{"compound": "ThO2", "space_group": "No. 225", "method": "SCAN", "volume per atom [Å^3/atom]": 14.6, "experimental value": "volume = 14.63 Å³/atom (diffraction)"}
{"compound": "CdSb-type ZnSb", "method": "HSE06", "volume per atom [Å^3/atom]": 24.7, "experimental value": "volume = 24.41 Å³/atom (diffraction)"}
{"compound": "α-Sn", "space_group": "Fd-3m", "method": "HSE06", "volume per atom [Å^3/atom]": 35.2, "experimental value": "volume = 34.19 Å³/atom (diffraction)"}
{"compound": "rock-salt HfN", "space_group": "Fm-3m", "method": "MS2", "volume per atom [Å^3/atom]": 11.4, "experimental value": "volume = 11.53 Å³/atom (diffraction)"}
{"compound": "Sr(OH)2", "space_group": "No. 62", "method": "r²SCAN+D3", "volume per atom [Å^3/atom]": 11.4}
{"compound": "SiI4", "space_group": "No. 205", "method": "r²SCANh", "volume per atom [Å^3/atom]": 46.7, "experimental value": "volume = 42.98 Å³/atom (diffraction)"}
{"compound": "AlB2-type MnB2", "space_group": "P6/mmm", "method": "HSEsol", "volume per atom [Å^3/atom]": 8.0, "experimental value": "volume = 7.93 Å³/atom (diffraction)"}
{"compound": "SbAs", "space_group": "No. 160", "method": "optB86b-vdW", "volume per atom [Å^3/atom]": 26.1, "experimental value": "SbAs (R-3m): volume = 25.35 Å³/atom (diffraction)"}